Compound  Case  Method  Mean atomic volume [Å³ per atom]  expt.
beta-MnNi  external pressure of 16 GPa  PBE  11.4  MnNi (Pm-3m) at ambient pressure: volume = 13.23 Å³/atom (diffraction)